Simulation summary

* PbGeSSe (Pmc21): GW (G0W0@PBE) calculated bandgap energy 0.9 eV
* CsCu2I3 (Cmcm): AM05 cell volume per atom 35 Å^3/atom; vs measured: volume = 35.30 Å³/atom (diffraction)
* zinc tin trioxide (C2/m, monoclinic), P = 1.5 GPa: DFT (PBE) distance from Sn to its farthest first-shell neighbor 2.218 Å, volume change -1.248 %
* BaCr₂Ta₂O₉ (Cmc2₁, orthorhombic): PBE+U maximum local spin moment 2.990 μB
* CsKPdF₆ (F-43m, cubic): PET-OMAD-S+D3(BJ) (machine-learned potential) lowest q = 0 optical phonon frequency ν_opt (minus sign if imaginary) 62.53 cm^-1
* Ga4As3P (P-43m): CHGNet 0.3.0 (machine-learned potential) Vickers hardness H_V from an empirical formula 1.325 GPa, aggregate compressional wave velocity V_P 3.635 km/s, transverse elastic wave velocity in the polycrystal 1.345 km/s, θ_D from the mean sound velocity 160.1 K
* ordered CdS₀.₇₅Se₀.₂₅ (P3m1, trigonal): PET-OMAD-S+D3(BJ) (machine-learned potential) C44 12.08 GPa
* GeSc₂Se₂Te₂ (I-4m2, tetragonal), biaxial ε_∥ = +0.8%, (001) plane: r2SCAN meta-GGA calculated direct gap E_g,dir 0.566 eV
* Si5CGe4 (Imm2): DFT-LDA (remark: doubtful) θ_D from the mean sound velocity 523.6 K
* FeOsBi2I2 (P2/m), +3% biaxial strain in the (100) plane: DFT (PBEsol) cell volume per atom 25 Å^3/atom
* CuSnO2, sheet: DFT (PBEsol) length of lattice vector a 3.789 Å, average nearest-neighbor distance ⟨d_NN⟩ 2.002 Å, geometric thickness (center to center of the outermost atoms) 1.525 Å, d_min(Cu–first shell) 1.926 Å, distance from Cu to its farthest first-shell neighbor 1.926 Å
* CdPbS₂ (P4/mmm, tetragonal), P = 4 GPa: PET-MAD-S 1.6 (machine-learned potential) lowest q = 0 optical phonon frequency ν_opt (minus sign if imaginary) 43.39 cm^-1
* NbSi2O6 (C222): DFT (PBE) near-Fermi-level density of states (DOS, window half-width ≈ 0.2 eV) 0.299 states/eV per atom, modulus of rigidity (Hill average) 22.85 GPa, E_VRH 62.97 GPa
* ordered In₀.₅Ga₀.₅Se, free-standing 2D crystal, biaxially strained in plane by +1.2%: HSE06@PBE calculated bandgap energy 2.2 eV
* As₂FeGaO₆ (R3, rhombohedral), using the Sb₂FeGaO₆ cell parameters: DFT (PBEsol) maximum local spin moment 3.948 μB
* ordered Nb₀.₅Ta₀.₅Al₅ (P312, trigonal): DFT (PBE) formation energy from the elements -0.2 eV/atom
* NiAu₂O₄ (I4₁/a, tetragonal): DFT (PBE) theoretical density 10.00 g/cc, average nearest-neighbor distance ⟨d_NN⟩ 1.932 Å, length of lattice vector a 5.550 Å, cell length c 11.14 Å, avg. NN distance at the Au site (4 neighbors) 2.071 Å
* ferroelectric lithium metatantalate (R3c, rhombohedral): DFT (PBEsol) ⟨ε_∞⟩ 5.189, zero-frequency electronic refractive index (directional average) 2.278, optical anisotropy Δn (n_e − n_o) 0.033; vs measured: electronic permittivity = 4.5 (single crystal, in the basal plane, 300 K, infrared reflectivity fit), refractive index = 2.18, size of the birefringence = 0.006 (single crystal, at 589 nm)
* α-iron sesquioxide, AFM, alternating (10-10) planes: HSE06 hybrid DFT calculated bandgap energy 2.9 eV; vs measured: Fe2O3 (α, corundum type, R-3c): band gap = 2.1 eV
* AgZr₂ (I4/mmm, tetragonal): PET-OMAD-S (machine-learned potential) lowest q = 0 optical phonon frequency ν_opt (minus sign if imaginary) 114.0 cm^-1
* Sc₅Ni₄Si₆ (Immm, orthorhombic): DFT (PBE) maximum local spin moment 0.000 μB
* InAl₂AsSb₂ (I-4m2, tetragonal): PET-MAD-S 1.6 (machine-learned potential) (remark: without LO-TO splitting) highest phonon wavenumber at q = 0 (without LO–TO splitting) 337 cm^-1
* Hf3Si3N8 (C2): DFT (PBE) (remark: doubtful: it includes the strain energy of another functional's geometry) formation energy from the elements -1.3 eV/atom
* ordered W₀.₅Mo₀.₅S₂ (P-6m2, hexagonal): r²SCAN+D3(BJ) cell volume per atom 18 Å^3/atom
* NbVNi₆ (C2/m, monoclinic), -1% [001] uniaxial strain: DFT (PBE) near-Fermi-level density of states (DOS, window half-width ≈ 0.2 eV) 0.534 states/eV per atom
* NiCu₃Al₃ (Cm, monoclinic): DFT (PBEsol) d_min(Ni–first shell) 2.463 Å, distance from Ni to its farthest first-shell neighbor 3.099 Å
* Tl2MnCoBr6 (P-3m1), +1.5% biaxial strain in the (0001) plane: DFT (PBE) length of lattice vector a 7.580 Å, cell length c 6.340 Å, theoretical density 5.274 g/cc, average nearest-neighbor distance ⟨d_NN⟩ 2.777 Å, d_min(Tl–first shell) 3.440 Å, distance from Tl to its farthest first-shell neighbor 3.820 Å
* strontium monosulfide (Fm-3m, cubic), using the SrSe cell parameters: r2SCAN meta-GGA (remark: without LO-TO splitting) highest phonon wavenumber at q = 0 (without LO–TO splitting) 139 cm^-1; vs measured: unstrained SrS (NaCl type, Fm-3m): zone-centre TO phonon = 194 cm⁻¹
* MnZnO₃ (R32, rhombohedral), biaxial ε_∥ = +3%, (0001) plane: AM05 net magnetization 0.0 μ_B/atom
* MgCd₂S₂Se (P3m1, trigonal): DFT (PBE) calculated bandgap energy 1.1 eV
* PdCuAuSn (Pmm2, orthorhombic): RPBE near-Fermi-level density of states (DOS, window half-width ≈ 0.2 eV) 0.370 states/eV per atom
* Pb₂CdS₂Se (P-3m1, trigonal): PET-OMat-S (machine-learned potential) formation energy from the elements -0.5 eV/atom